First-principles data

Compound & Space group & System & expt. & Method & Result \\
\hline
Mn$_7$Ge$_3$O$_{20}$ & Cm & - & - & r2SCAN & B$_0$ 117 GPa \\
BiNb$_3$O$_{10}$ & P$\bar{1}$ & - & - & r2SCAN & volume 12.4 Å3/atom \\
LiAg$_3$Te$_2$ & P2$_1$/c & (101) facet & - & r2SCAN & ionization potential 4.42 eV \\
Pb$_2$MgNb$_2$O$_{10}$ & P2$_1$ & - & - & HSE06 & calculated energy band gap 1.77 eV \\
TaW$_2$Ga$_2$B$_4$ & Immm & - & - & r2SCAN & mass density 12.54 g cm⁻³; energy above the lowest-energy combination of other phases 85 meV/atom; atomisation energy per atom 6.38 eV atom⁻¹; N(E$_F$) 0.21 per eV per atom \\
PdTlPb & Fmmm & - & - & r2SCAN & ΔE$_f$ -0.19 eV atom⁻¹ \\
Nb$_2$O$_5$ & C2 & - & Nb2O5 (C2/c): volume = 11.91 Å³/atom (diffraction) & HSE06 & volume 14.0 Å3/atom \\
Li$_2$NiCoO$_4$ & P$\bar{1}$ & - & - & r2SCAN+U & highest magnetic moment on any atom 0.96 μB; saturation magnetic polarisation J$_s$ 0.00 T; lowest energy among non-FM spin configurations, referenced to FM -5.3 meV per magnetic atom \\
Sc$_6$Os$_6$Ga$_{16}$Al & Fm$\bar{3}$m & - & - & r2SCAN & volume 16.7 Å3/atom \\
Zn3ScN3 & P63/mmc & - & - & HSE06 & calculated minimum direct energy gap 1.90 eV \\
Ca$_2$LaAl$_3$Sn$_2$O$_{12}$ & I4$_1$/acd & - & - & r2SCAN+rVV10 & mass density 4.95 g cm⁻³; energy above the lowest-energy combination of other phases 1 meV/atom; atomisation energy per atom 6.11 eV atom⁻¹ \\
ordered TiGe$_{0.5}$Si$_{1.5}$ & Pmma & (001) facet, slab: large & - & r2SCAN & DFT-r2SCAN adsorption energy of atomic hydrogen -0.05 eV; E$_{ads}$ of CO (r2SCAN) -0.97 eV; E$_{ads}$(H) − E$_{ads}$(CO) (r²SCAN) 0.92 eV \\